Simulation summary

Formula & Space group & Theory & Remark & Result & experiment \\
\hline
Nb2Se9 & P-1 & r2SCAN and r2SCAN+rVV10 & - & electronic permittivity 8.49; ionic permittivity 4.18; refractive index 2.91; birefringence 0.659; reflectance below the gap 0.239; electronic polarisability 48.7 Å³ per formula unit & - \\
La2Ti2O5S2 & I4/mmm & DFT-HSE06 & - & electronic permittivity 5.64; refractive index 2.37; birefringence 0.005; reflectance below the gap 0.166; electronic polarisability 25.8 Å³ per formula unit & - \\
cubic CaSnF6 & Fm-3m, No. 225 & DFT-r2SCAN & has imaginary modes & electronic permittivity 1.84; ionic permittivity 2.61; refractive index 1.36; birefringence 0.000; reflectance below the gap 0.023; electronic polarisability 7.79 Å³ per formula unit & - \\
orthorhombic praseodymium cuprate (Pr2CuO4) & Cmce, No. 64 & r2SCAN and HSE06 & - & electronic permittivity 4.75; ionic permittivity 39.8; refractive index 2.18; birefringence 0.046; reflectance below the gap 0.137; electronic polarisability 12.4 Å³ per formula unit & - \\
orthorhombic CsNdZnTe3 & Cmcm, No. 63 & r2SCAN and r2SCAN+rVV10 & - & electronic permittivity 6.16; ionic permittivity 5.97; refractive index 2.48; birefringence 0.431; reflectance below the gap 0.181; electronic polarisability 33.6 Å³ per formula unit & - \\
monoclinic magnesium dimolybdate (MgMo2O7) & P21/c, No. 14 & DFT-r2SCAN & - & electronic permittivity 3.01; ionic permittivity 2.85; refractive index 1.74; birefringence 0.114; reflectance below the gap 0.072; electronic polarisability 15.2 Å³ per formula unit & - \\
monoclinic Al2Se5 & C2/m, No. 12 & DFT-HSE06 & - & electronic permittivity 7.89; refractive index 2.81; birefringence 1.265; reflectance below the gap 0.226; electronic polarisability 29.1 Å³ per formula unit & - \\
NaSnP & P63mc & r2SCAN and r2SCAN+rVV10 & - & electronic permittivity 9.00; ionic permittivity 4.30; refractive index 3.00; birefringence 0.608; reflectance below the gap 0.250; electronic polarisability 13.1 Å³ per formula unit & - \\
rhombohedral Sr3Lu4O9 & R32, No. 155 & DFT-r2SCAN & has imaginary modes & electronic permittivity 3.75; refractive index 1.94; birefringence 0.034; reflectance below the gap 0.102; electronic polarisability 28.0 Å³ per formula unit; highest polar longitudinal frequency 680 cm-1 & - \\
orthorhombic Ba2MgAs2 & Cmc21, No. 36 & r2SCAN and r2SCAN+rVV10 & - & electronic permittivity 8.02; ionic permittivity 7.37; refractive index 2.83; birefringence 0.101; reflectance below the gap 0.229; electronic polarisability 27.0 Å³ per formula unit & - \\
LaB3O6 & C2/c & DFT-r2SCAN & - & electronic permittivity 3.16; ionic permittivity 5.74; refractive index 1.78; birefringence 0.102; reflectance below the gap 0.078; electronic polarisability 10.6 Å³ per formula unit & refractive index 1.769 (monoclinic, single crystal, at 589 nm, middle principal value) \\
monoclinic AgScP2O7 & C2, No. 5 & DFT-HSE06 & - & electronic permittivity 3.06; refractive index 1.75; birefringence 0.025; reflectance below the gap 0.074; electronic polarisability 12.9 Å³ per formula unit & - \\
chalcopyrite CuInS2 & I-42d & DFT-r2SCAN & - & electronic permittivity 9.21; ionic permittivity 2.93; refractive index 3.04; birefringence 0.045; reflectance below the gap 0.254; electronic polarisability 14.8 Å³ per formula unit & electronic permittivity 6.3 (chalcopyrite, from refractive index squared), refractive index 2.6 (chalcopyrite), size of the birefringence 0.0082 (ne < no) \\
CN & Pnnm & DFT-r2SCAN & - & electronic permittivity 5.05; ionic permittivity 1.46; refractive index 2.25; birefringence 0.143; reflectance below the gap 0.148; electronic polarisability 1.69 Å³ per formula unit & CN (Pbca): refractive index 1.462 (film, at 670 nm, 100 K, two-laser interferometry) \\
monoclinic Bi3InSn2Se8 & C2/m, No. 12 & r2SCAN and r2SCAN+rVV10 & - & electronic permittivity 15.2; ionic permittivity 37.6; refractive index 3.90; birefringence 0.649; reflectance below the gap 0.350; electronic polarisability 78.0 Å³ per formula unit & - \\
rhombohedral HgIn4P4S & R3m, No. 160 & r2SCAN and r2SCAN+rVV10 & - & electronic permittivity 9.48; ionic permittivity 4.96; refractive index 3.08; birefringence 0.044; reflectance below the gap 0.260; electronic polarisability 45.0 Å³ per formula unit & - \\
rhombohedral barium metatitanate & R3m, No. 160 & DFT-r2SCAN & - & electronic permittivity 5.25; ionic permittivity 33.6; refractive index 2.29; birefringence 0.109; reflectance below the gap 0.154; electronic polarisability 9.12 Å³ per formula unit & BaTiO3 (P4mm): electronic permittivity 5.4, size of the birefringence 0.064 (single crystal, at 600 nm); BaTiO3 (perovskite): refractive index 2.4 (single crystal, n0) \\
orthorhombic hafnium(IV) oxide (HfO2) & Pbca, No. 61 & DFT-HSE06 & - & electronic permittivity 4.28; refractive index 2.07; birefringence 0.062; reflectance below the gap 0.121; electronic polarisability 4.32 Å³ per formula unit & HfO2 (phase not stated): electronic permittivity 4 (from refractive index squared), refractive index 1.95 (infrared) \\
rhombohedral LaCu3Te3 & R-3, No. 148 & r2SCAN and r2SCAN+rVV10 & - & electronic permittivity 11.7; ionic permittivity 5.51; refractive index 3.43; birefringence 0.156; reflectance below the gap 0.300; electronic polarisability 32.6 Å³ per formula unit & - \\
spinel MnRh2O4 & - & DFT-HSE06 & - & electronic permittivity 5.76; refractive index 2.40; birefringence 0.000; reflectance below the gap 0.170; electronic polarisability 11.8 Å³ per formula unit & - \\
SrGaNbO5 & C2/c & DFT-HSE06 & - & electronic permittivity 3.90; refractive index 1.98; birefringence 0.073; reflectance below the gap 0.108; electronic polarisability 12.8 Å³ per formula unit & - \\
Zn2Pt3O8 & C2/m & DFT-r2SCAN & - & electronic permittivity 6.37; ionic permittivity 4.76; refractive index 2.52; birefringence 0.532; reflectance below the gap 0.187; electronic polarisability 23.0 Å³ per formula unit & - \\
monoclinic Cs4Cu3F10 & C2, No. 5 & r2SCAN and HSE06 & - & electronic permittivity 2.32; ionic permittivity 4.65; refractive index 1.52; birefringence 0.027; reflectance below the gap 0.043; electronic polarisability 22.8 Å³ per formula unit & - \\
orthorhombic aluminum fluoride oxide (AlOF) & Pnma, No. 62 & DFT-r2SCAN & - & electronic permittivity 2.40; ionic permittivity 4.00; refractive index 1.55; birefringence 0.014; reflectance below the gap 0.046; electronic polarisability 2.34 Å³ per formula unit & - \\